Simulation summary

CdI2-type manganese(II) iodide, at 8 GPa
functional: LDA
remark: not the ground state
volume: 25.8 Å³/atom

YSc7N8 (space group P2/m), -4.5% biaxial strain in the (001) plane
functional: revPBE
volume: 11.2 Å³/atom

Co2Al13Cd (space group Amm2)
functional: WC
volume: 16.1 Å³/atom

Ta2NbSi6 (space group C222), -1.2% uniaxial strain along [010]
functional: PET-MAD-S 1.6 (machine-learned potential)
volume: 14.2 Å³/atom

Ga5AlP5As (space group Cm), -0.5% biaxial strain in the (001) plane
functional: MACE-MPA-0 (machine-learned potential)
volume: 21.1 Å³/atom

Cd4S3Se (space group P-43m)
functional: GGA-PBE
volume: 27.0 Å³/atom

BiTaSe4 (space group Cm), +2% biaxial strain in the (100) plane
functional: optB88-vdW
volume: 28.1 Å³/atom

simple cubic antimony
functional: GGA-PBE
volume: 29.9 Å³/atom
measured: volume 31.55 Å³/atom (diffraction)